formula, symmetry, case, theory, result, measured
LaScC, Pmmn, -, DFT-PBEsol, bulk modulus 44 GPa, -
Ta2V3, Fmmm, at 12 GPa, GAM, volume 14.7 Å³/atom, -
La2Sn2S3OCl2, Pm, -, DFT-PBEsol, mean distance from the Sn site to its first shell of neighbours 2.680 Å, -
ordered Mg₀.₄Cd₀.₄Hg₀.₂Te, R3m, pressure: 3 GPa, DFT-HSE06, calculated band gap 1.49 eV, -
ordered Cd₀.₂₅Zn₀.₇₅O, P-4m2, "uniaxially strained by +1% along [001], zero transverse strain", DFT-HSE06, calculated band gap 1.80 eV, "Cd0.25Zn0.75O (alloy, P63mc): band gap = 2.46 eV (film, near-band-edge luminescence)"
Na₂GeMoN₄, I-4, -1.6% [001] uniaxial strain, M06, calculated smallest direct gap 3.995 eV, -
Pd₂HfP₂, P-3m1, -, DFT-PBEsol, resistivity at 300 K 21.4 μΩ cm, -
MgRa₂SeO₆, Fm-3m, -, DFT-r2SCAN, electron effective mass 0.28 m_e, -